Simulation summary

| Crystal | Space group | Case | Theory | Remark | Result | lab value |
|---|---|---|---|---|---|---|
| GaP | P63/mmc | - | DFT-PBEsol | - | density of states within about 0.2 eV of the Fermi level 0.363 states/eV per atom; mean Fermi velocity 7.579 10⁵ m/s; energy relative to the wurtzite structure 378.3 meV/atom | - |
| CuFeOS | P3m1 | on the lattice of CuFeOSe | DFT-r2SCAN | - | density of states within about 0.2 eV of the Fermi level 0.548 states/eV per atom; mean Fermi velocity 1.813 10⁵ m/s; spin polarisation near the Fermi level -48.12 %; largest spin moment on one atom 3.568 μB | - |
| MnP-type FeP | Pnma, no. 62 | +2% biaxial strain in the (001) plane | DFT (LDA) | not the ground state | density of states within about 0.2 eV of the Fermi level 0.560 states/eV per atom; spin polarisation near the Fermi level -53.48 %; largest spin moment on one atom 0.461 μB | unstrained FeP (Pnma): ordered moment = 0.4 μB (for Fe, roughly, by neutron diffraction) |
| Ni2CoSi6 | Immm, no. 71 | -1.5% biaxial strain in the (001) plane, other dimensions held | DFT-PBE | - | density of states within about 0.2 eV of the Fermi level 0.134 states/eV per atom | - |
| VTiGe2Si2 | F222, no. 22 | - | DFT-PBE | - | density of states within about 0.2 eV of the Fermi level 0.366 states/eV per atom | - |
| Au2CoFe3 | P3m1, no. 156 | - | DFT-PBEsol | - | density of states within about 0.2 eV of the Fermi level 1.246 states/eV per atom; spin polarisation near the Fermi level -72.71 %; largest spin moment on one atom 2.747 μB | - |
| Na4PNF2 | P3m1, no. 156 | at 6 GPa | LAK | - | density of states within about 0.2 eV of the Fermi level 0.154 states/eV per atom | - |
| NbHfPb2O6 | I4mm, no. 107 | - | DFT-PBE | - | density of states within about 0.2 eV of the Fermi level 0.393 states/eV per atom | - |
| Pd5CoBr2 | - | two-dimensional crystal, on the lattice of CoPd5I2 | DFT-PBEsol | - | density of states within about 0.2 eV of the Fermi level 1.233 states/eV per atom; spin polarisation near the Fermi level -57.77 %; largest spin moment on one atom 2.315 μB | - |
| NbPtNi | Imm2 | on the lattice of VPtNi | DFT-PBE | - | density of states within about 0.2 eV of the Fermi level 0.594 states/eV per atom; mean Fermi velocity 5.193 10⁵ m/s | - |
| GaAuTe2 | P3m1, no. 156 | - | DFT-PBE | - | density of states within about 0.2 eV of the Fermi level 0.321 states/eV per atom; mean Fermi velocity 3.353 10⁵ m/s | - |
| ordered Sn0.1Ge0.9 | Imm2, no. 44 | -2% biaxial strain in the (100) plane | DFT-PBE | - | density of states within about 0.2 eV of the Fermi level 0.032 states/eV per atom; energy relative to the unstrained cell 8.404 meV/atom; mean in-plane stress, positive in tension -2.721 GPa | - |
| GeZnO2 | P4/nmm | - | DFT-PBE | - | density of states within about 0.2 eV of the Fermi level 0.145 states/eV per atom | - |
| NbFeSr2O6 | P4/mmm, no. 123 | - | DFT-PBE | not the ground state | density of states within about 0.2 eV of the Fermi level 0.272 states/eV per atom; spin polarisation near the Fermi level -41.72 %; largest spin moment on one atom 3.113 μB | - |
| Cd3Au | Pm-3m, no. 221 | +0.8% biaxial strain in the (001) plane | DFT (LDA) | - | density of states within about 0.2 eV of the Fermi level 0.297 states/eV per atom | - |
| CoRhMn2 | Fm-3m, no. 225 | - | DFT-PBEsol | - | density of states within about 0.2 eV of the Fermi level 0.709 states/eV per atom; mean Fermi velocity 3.304 10⁵ m/s; spin polarisation near the Fermi level 78.32 %; largest spin moment on one atom 3.060 μB | - |
| Au | Fm-3m | - | DFT-PBE | - | density of states within about 0.2 eV of the Fermi level 0.291 states/eV per atom; mean Fermi velocity 13.30 10⁵ m/s; shear modulus (Hill average) 18.93 GPa; Young's modulus (Hill average) 54.36 GPa; elastic constant C11 155.4 GPa; elastic constant C12 133.3 GPa | shear modulus = 27.6 GPa, Young's modulus = 80 GPa (fcc, 298 K), C11 = 186 GPa (single crystal, 298 K, adiabatic), C12 = 157 GPa (fcc, single crystal, 298 K) |
| Sr2AuCrO4 | P4/mmm | - | DFT-PBE | not the ground state; doubtful | density of states within about 0.2 eV of the Fermi level 0.151 states/eV per atom; spin polarisation near the Fermi level 57.99 % | - |
| Ru3NbTa2 | P4/mmm, no. 123 | -3% biaxial strain in the (001) plane | DFT-PBE | - | density of states within about 0.2 eV of the Fermi level 0.895 states/eV per atom; energy relative to the unstrained cell 30.32 meV/atom; mean in-plane stress, positive in tension -9.361 GPa | - |
| Ag5CuSn2 | Pmm2 | +1% uniaxial strain along [010], other dimensions held | DFT-PBE | - | density of states within about 0.2 eV of the Fermi level 0.290 states/eV per atom; energy relative to the unstrained cell 0.553 meV/atom; uniaxial stress, positive in tension 1.074 GPa | - |
| Pd2TiTaSi4 | Pm, no. 6 | - | DFT-r2SCAN | - | density of states within about 0.2 eV of the Fermi level 0.318 states/eV per atom | - |
| TiReTe4 | P-6m2 | at 4 GPa | DFT (LDA) | - | density of states within about 0.2 eV of the Fermi level 0.805 states/eV per atom | - |
| hexagonal SnFe3 | - | spins ferromagnetic | MS2 | - | density of states within about 0.2 eV of the Fermi level 0.599 states/eV per atom; spin polarisation near the Fermi level -14.71 %; largest spin moment on one atom 2.475 μB | SnFe3 (P63/mmc): ordered moment = 2.27 μB (single crystal, for Fe, 2 K, SQUID saturation magnetisation per Fe) |
| Ni3PdCo3Fe | P-4m2, no. 115 | +2.4% uniaxial strain along [001] | WC | - | density of states within about 0.2 eV of the Fermi level 1.136 states/eV per atom; spin polarisation near the Fermi level -68.08 %; largest spin moment on one atom 2.583 μB | - |